| Formula | Symmetry | System | Theory | Remark | Result | experiment |
|---|---|---|---|---|---|---|
| VNCl4 | P-1, no. 2 | - | r2SCAN+D3(BJ) | - | computed maximum gap around the Fermi energy 1.465 eV; computed ε(lowest unoccupied) − ε(highest occupied) 1.465 eV | - |
| AlInAg2Te4 | I-4, no. 82 | In-site Ga, site fraction 1/5 | LC-ωPBE | - | computed maximum gap around the Fermi energy 6.452 eV; computed ε(lowest unoccupied) − ε(highest occupied) 6.452 eV | - |
| beta-InSe | P63/mmc, no. 194 | - | DD-RSH-CAM | - | computed maximum gap around the Fermi energy 1.521 eV; computed ε(lowest unoccupied) − ε(highest occupied) 1.521 eV | band gap = 1.34 eV (single crystal, 17 K, optical absorption edge) |
| Mg3ZnO4 | Imm2 | Cd substituting for Zn, 1 in 4 | DFT-PBEsol | - | computed maximum gap around the Fermi energy 1.882 eV; computed ε(lowest unoccupied) − ε(highest occupied) 1.882 eV | - |
| zinc-blende AlP | F-43m | Sb substituting for P, 1 in 27 | PBE0-1/3 | - | computed maximum gap around the Fermi energy 3.380 eV; computed ε(lowest unoccupied) − ε(highest occupied) 3.380 eV | undoped AlP (F-43m): band gap = 2.45 eV (300 K, indirect) |
| o-HfO2 | Pca21, no. 29 | - | DFT-PBEsol | - | computed maximum gap around the Fermi energy 4.326 eV; computed ε(lowest unoccupied) − ε(highest occupied) 4.326 eV | HfO2 (phase not stated): band gap = 5.6 eV |
| Cd4Hg3Te7 | Imm2 | neutral Te-on-Hg antisite (site 2 of 3), 28-atom cell | DFT-r2SCAN | - | computed maximum gap around the Fermi energy 0.275 eV; computed ε(lowest unoccupied) − ε(highest occupied) 0.275 eV | - |
| InGa4AsSb4 | Cm | neutral As-on-Ga antisite (site 4 of 4), 30-atom cell | DFT-r2SCAN | doubtful: the k-points may have missed a band edge, or a crossing of bands | computed maximum gap around the Fermi energy 0.554 eV; computed ε(lowest unoccupied) − ε(highest occupied) 0.554 eV | - |
| YCaO2Cl | C2/m, no. 12 | - | DFT-r2SCAN | - | computed maximum gap around the Fermi energy 4.682 eV; computed ε(lowest unoccupied) − ε(highest occupied) 4.682 eV | - |
| MnZnCr4S8 | I-4m2 | - | r2SCAN50 | - | computed maximum gap around the Fermi energy 4.834 eV; computed ε(lowest unoccupied) − ε(highest occupied) 4.834 eV; maximum site-projected spin moment 4.558 Bohr magnetons | - |
| CdMgS2 | P-4m2, no. 115 | neutral missing Cd atom, cell size N_atoms = 32 | r2SCAN+SOC | - | computed maximum gap around the Fermi energy 2.378 eV; computed ε(lowest unoccupied) − ε(highest occupied) 0.000 eV | - |
| BiSc2SbTe6 | Cm, no. 8 | neutral interstitial Sc, cell size N_atoms = 30 | r2SCAN+D3(BJ) | doubtful: the moment doesn't fit the electron count, so bands are partly filled on this k-mesh | computed maximum gap around the Fermi energy 0.236 eV; computed ε(lowest unoccupied) − ε(highest occupied) 0.000 eV | - |
| CuLi4Br5 | R3m, no. 160 | Br-site Te (site 3 of 5), site fraction 1/15 | DFT-r2SCAN | - | computed maximum gap around the Fermi energy 2.546 eV; computed ε(lowest unoccupied) − ε(highest occupied) 0.000 eV | - |
| Zn8SeTe7 | P3m1, no. 156 | - | r2SCAN0 | - | computed maximum gap around the Fermi energy 2.606 eV; computed ε(lowest unoccupied) − ε(highest occupied) 2.606 eV | - |
| wurtz-stannite HgCu2SiS4 | - | Cu-site vanadium, site fraction 1/8 | DFT-HSE06 | - | computed maximum gap around the Fermi energy 0.463 eV; computed ε(lowest unoccupied) − ε(highest occupied) 0.340 eV; net μ_spin per cell 2 Bohr magnetons; maximum site-projected spin moment 2.478 Bohr magnetons | - |
| Ga5In3Se6S2 | Pm, no. 6 | Ga-site Si (site 4 of 5), site fraction 1/10 | HISS | - | computed maximum gap around the Fermi energy 1.253 eV; computed ε(lowest unoccupied) − ε(highest occupied) 0.000 eV | - |
| Ga2Se2Te | I41md, no. 109 | - | DD-RSH-CAM | - | computed maximum gap around the Fermi energy 2.946 eV; computed ε(lowest unoccupied) − ε(highest occupied) 2.946 eV | - |
| chalcopyrite CuInS2 | I-42d | Ta substituting for In, 1 in 8 | DFT-HSE06 | - | computed maximum gap around the Fermi energy 0.719 eV; computed ε(lowest unoccupied) − ε(highest occupied) 0.152 eV; net μ_spin per cell 1.998 Bohr magnetons; maximum site-projected spin moment 1.227 Bohr magnetons | undoped CuInS2 (chalcopyrite, I-42d): band gap = 1.5 eV |
| In3Al2P3Sb2 | Cm | - | evGW@r2SCAN | - | computed maximum gap around the Fermi energy 1.222 eV; computed ε(lowest unoccupied) − ε(highest occupied) 1.222 eV | - |
| V2Nb2SrO11 | Cm, no. 8 | vanadium-site Hf (site 1 of 2), site fraction 1/4 | DFT-PBEsol | doubtful | computed maximum gap around the Fermi energy 2.108 eV | undoped V2Nb2SrO11 (Cm): band gap = 2.01 eV (powder, UV-vis diffuse reflectance) |
| In2AlP3 | C222 | - | SCAN+rVV10 | - | computed maximum gap around the Fermi energy 1.736 eV; computed ε(lowest unoccupied) − ε(highest occupied) 1.736 eV | - |
| InAl5Sb6 | Cm | - | MGGAC | - | computed maximum gap around the Fermi energy 1.748 eV; computed ε(lowest unoccupied) − ε(highest occupied) 1.748 eV | - |
| Ca2MgSbBi | Cmc21, no. 36 | neutral Ca-on-Mg antisite, cell size N_atoms = 30 | vdW-DF3-opt2 | - | computed maximum gap around the Fermi energy 0.408 eV; computed ε(lowest unoccupied) − ε(highest occupied) 0.408 eV | - |
| TaCaNO2 | I4/mcm, no. 140 | - | DFT-r2SCAN | - | computed maximum gap around the Fermi energy 1.538 eV; computed ε(lowest unoccupied) − ε(highest occupied) 1.538 eV | TaCaNO2 (Pnma): optical gap = 2.4 eV (powder, diffuse reflectance onset) |